First-principles data

Ti<sub>2</sub>Si<sub>3</sub>C<sub>5</sub> (R3m) | PBEsol | elastic constant C13: 104.8 GPa | elastic constant C33: 377.5 GPa | elastic constant C44: 34.71 GPa | Poisson's ratio (Hill average): 0.326 | longitudinal speed of sound in a polycrystal: 9.219 km/s | transverse speed of sound in a polycrystal: 4.681 km/s
BiSbSeTe2, sheet | WC (remark: without LO-TO splitting) | highest zone-center phonon frequency: 183 cm⁻¹
zirconium nitride (P6<sub>3</sub>/mmc), -3% uniaxial strain along [1-100] | PBE (remark: doubtful) | mean Fermi velocity: 4.662 10⁵ m/s
Ca4SnPbO8 (P2/m), -1% biaxial strain in the (100) plane | r²SCAN (remark: doubtful) | hole mass (harmonic mean over directions): 1.991 m_e
ordered Ga<sub>0.2</sub>Al<sub>0.8</sub>Sb (R3m) | r²SCAN+D3(BJ) (remark: doubtful) | mean electronic relative permittivity: 10.93 | long-wavelength refractive index (mean over directions): 3.306
ordered Zr<sub>0.5</sub>Ti<sub>0.5</sub>H (Pmmm) | PET-OMAD-S (machine-learned potential) (remark: without LO-TO splitting) | highest zone-center phonon frequency: 1363 cm⁻¹
ordered Sn<sub>0.2</sub>Si<sub>0.8</sub>C (I-4) | PET-MAD-S 1.6 (machine-learned potential) | bulk modulus: 194 GPa
ordered Hf<sub>0.4</sub>Ti<sub>0.6</sub>N (C2/m), -0.8% biaxial strain in the (001) plane | WC | density of states within about 0.2 eV of the Fermi level: 0.395 states/eV per atom | energy relative to the unstrained cell: 2.402 meV/atom | mean in-plane stress, positive in tension: -4.711 GPa
SiGe (P63/mmc) | PBEsol | density: 4.727 g/cm³ | mean distance to the nearest neighbour: 2.606 Å | lattice constant a: 3.723 Å | lattice constant c: 5.896 Å | mean distance from the Si site to its 6 nearest neighbours: 2.606 Å
TaNb6N7 (P-6m2), -2.4% biaxial strain in the (0001) plane | MACE-MPA-0 (machine-learned potential) | volume: 10.6 Å³ per atom
indium aluminum oxide (InAlO<sub>3</sub>) (Cm), on the lattice of GaAlO3 | PBEsol (remark: doubtful) | hole mass (harmonic mean over directions): 1.666 m_e
WMoTe4, sheet | PBE | work function: 4.39 eV
zirconium germanate (P4/nbm) | PBE | shear modulus (Hill average): 73.76 GPa | Young's modulus (Hill average): 198.5 GPa | Poisson's ratio (Hill average): 0.346 | longitudinal speed of sound in a polycrystal: 7.254 km/s | transverse speed of sound in a polycrystal: 3.521 km/s
Ti<sub>3</sub>GeO<sub>8</sub> (P3m1), +1% biaxial strain in the (11-20) plane | PBEsol | lattice constant a: 5.872 Å | lattice constant c: 9.657 Å | density: 2.006 g/cm³ | mean distance to the nearest neighbour: 1.786 Å | shortest distance from O to its first shell of neighbours: 1.760 Å | longest distance from O to its first shell of neighbours: 1.818 Å
indium gallium aluminum nitride (In<sub>2</sub>GaAl<sub>3</sub>N<sub>6</sub>) (P31m), P31m order with 33% unlike pairs | PET-MAD-S 1.6+D3(BJ) (machine-learned potential) | elastic constant C44: 77.55 GPa | highest zone-centre vibration of the computed cell: 825.0 cm⁻¹ | energy relative to the P31m order with 67% unlike pairs: 13.97 meV/atom | Poisson's ratio (Hill average): 0.284 | Vickers hardness (empirical estimate): 14.16 GPa | longitudinal speed of sound in a polycrystal: 7.647 km/s
lead magnesium selenide (PbMgSe<sub>2</sub>) (P3m1) | PBEsol | formation energy: -0.71 eV per atom
TiSi (Cmmm), -2.4% uniaxial strain along [001], other dimensions held | LDA (VWN) | density of states within about 0.2 eV of the Fermi level: 0.603 states/eV per atom
yttrium gallium nitride (Y<sub>3</sub>GaN<sub>4</sub>) (Cmmm) | PBEsol | density: 6.115 g/cm³ | mean distance to the nearest neighbour: 2.296 Å | lattice constant a: 6.574 Å | lattice constant b: 9.761 Å | lattice constant c: 3.322 Å | mean distance from the Ga site to its 6 nearest neighbours: 2.345 Å
AgAlSi<sub>2</sub>N<sub>4</sub> (I-4) | HSE06@PBE | theoretical band gap: 3.04 eV
MoReS2Se2 (P3m1) | PBE+D3(BJ) | density of states within about 0.2 eV of the Fermi level: 0.471 states/eV per atom
Ge<sub>2</sub>NF (Pmn2<sub>1</sub>) | rev-vdW-DF2 | volume: 14.7 Å³ per atom
tungsten trioxide (P-42<sub>1</sub>m) | PBE | lattice constant a: 7.653 Å | lattice constant c: 3.920 Å | density: 6.707 g/cm³ [expt.: WO3 (P21/c): density 7.16 g/cm³ (crystalline, approximate)]
rubidium lithium lead chloride (RbLiPb<sub>2</sub>Cl<sub>6</sub>) (P4/mmm), at 3 GPa | PBEsol0 | theoretical band gap: 3.35 eV
intermetallic LiPdIn<sub>2</sub> (Fm-3m) | LAK | density of states within about 0.2 eV of the Fermi level: 0.260 states/eV per atom | mean Fermi velocity: 11.06 10⁵ m/s
intermetallic Li<sub>2</sub>Bi (Fd-3m) | PBE | formation energy: -0.20 eV per atom
rutile NiF2 (P42/mnm), +1.6% biaxial strain in the (001) plane, other dimensions held | r²SCAN | mean electron effective mass: 2.19 electron masses
hafnium zirconium titanium oxide (Hf<sub>2</sub>ZrTiO<sub>8</sub>) (P-4m2), at 1.5 GPa | PBE | lattice constant a: 3.548 Å | lattice constant c: 10.43 Å | density: 7.891 g/cm³ | mean distance to the nearest neighbour: 2.028 Å | shortest distance from Zr to its first shell of neighbours: 2.052 Å | longest distance from Zr to its first shell of neighbours: 2.052 Å
NbWSi4 (C2/m), +0.75% uniaxial strain along [010] | PET-OMAD-S (machine-learned potential) | volume: 13.9 Å³ per atom
intermetallic Fe<sub>2</sub>Co<sub>3</sub>Pt (Cmmm) | EAM (force field) | volume: 11.4 Å³ per atom
Ta2O5 (Pmm2), -1% biaxial strain in the (001) plane | PET-OMAD-S+D3(BJ) (machine-learned potential) | volume: 12.1 Å³ per atom [expt.: unstrained Ta2O5 (Pmmm): volume 12.73 Å³/atom (diffraction)]
barium zinc nitride (Ba<sub>2</sub>ZnN<sub>2</sub>) (I4/mmm) | PBEsol | volume: 21.8 Å³ per atom [expt.: volume 22.51 Å³/atom (diffraction)]
ordered PbTe<sub>0.75</sub>Se<sub>0.25</sub> (Pm-3m), +2% uniaxial strain along [110] | PBE | volume: 34.4 Å³ per atom